First-principles data

Q: What does HSE06 give for Ca$_{4}$CuAuN$_{2}$ [Amm2, No. 38]?
A: The computed band gap is 0.00 eV.

Q: What does HSE06 give for ZnHSe [C2/m, No. 12]?
A: The computed band gap is 3.03 eV.

Q: What does HSE06 give for Ba$_{2}$InSbTe$_{5}$ [Cmc2$_{1}$, No. 36]?
A: The computed band gap is 1.18 eV.

Task: estimate the HSE06 result for BiCd(BF$_{4}$)F$_{6}$ [P2$_{1}$/c, No. 14].
Answer: computed band gap 4.68 eV

Task: estimate the r2SCAN result for K$_{2}$MgSi$_{4}$O$_{10}$ [P$\bar{1}$, No. 2].
Answer: computed band gap 5.04 eV

Task: estimate the HSE06 result for Mg(VO)$_{4}$(PO$_{4}$)$_{4}$ [P1, No. 1].
Answer: computed band gap 1.60 eV

Task: estimate the r2SCAN+rVV10 result for CaZn$_{2}$(BO$_{3}$)$_{2}$ [P$\bar{3}$, No. 147].
Answer: computed band gap 3.87 eV

Task: estimate the r2SCAN result for Mg4IrPd2 [R-3m].
Answer: computed band gap 0.00 eV

Q: What does GW (G0W0@r2SCAN) give for zircon DyVO$_{4}$ (remark: 4f levels left out)?
A: The computed band gap is 5.21 eV.
In experiments on it, the band gap is 3.65 eV (powder, diffuse reflectance).

Q: What does r2SCAN give for LaScB$_{12}$ [P4/mmm, No. 123]?
A: The computed band gap is 0.00 eV.

Task: estimate the HSE06 result for Bi$_{3}$O$_{2}$Se$_{3}$ [I4/mmm, No. 139].
Answer: computed band gap 0.89 eV

Task: estimate the HSE06 result for Ag$_{2}$IBr [I$\bar{4}$2d, No. 122].
Answer: computed band gap 2.43 eV

Q: What does HSE06 give for BaCoOS [Cmcm, No. 63]?
A: The computed band gap is 3.12 eV.
Experimentally, BaCoOS (Cmcm) has a band gap of 1.3 eV (single crystal, 295 K, optical conductivity from reflectance).

Q: What does r2SCAN+rVV10 give for Y4Se5S [C2/m]?
A: The computed band gap is 0.42 eV.

Q: What does r2SCAN give for Ca2NiSn6 [Amm2]?
A: The computed band gap is 0.00 eV.

Task: estimate the r2SCAN result for Zr$_{3}$Fe$_{4}$Ge$_{2}$ [P$\bar{6}$2m, No. 189].
Answer: computed band gap 0.00 eV

Q: What does r2SCAN+U give for Sr$_{2}$NpVO$_{6}$ [P2$_{1}$/c, No. 14]?
A: The computed band gap is 0.93 eV.

Q: What does HSE06 give for Cs3Ca2HgF9 [P-3m1]?
A: The computed band gap is 5.79 eV.

Task: estimate the HSE06 result for Y$_{3}$Ag$_{3}$ZrTe$_{8}$ [R$\bar{3}$m, No. 166].
Answer: computed band gap 0.97 eV

Q: What does HSE06 give for Ag3Au6Al [P21/m]?
A: The computed band gap is 0.00 eV.

Q: What does HSE06 give for Ba2Eu2SbAsO [I4mm]?
A: The computed band gap is 0.21 eV.

Q: What does HSE06 give for Y2NiTiO6 [P21/c]?
A: The computed band gap is 4.43 eV.

Q: What does HSE06 give for Y$_{8}$S$_{11}$ [Cmcm, No. 63]?
A: The computed band gap is 0.00 eV.

Task: estimate the HSE06 result for K$_{3}$Ca$_{4}$F$_{12}$ [Im$\bar{3}$, No. 204].
Answer: computed band gap 0.00 eV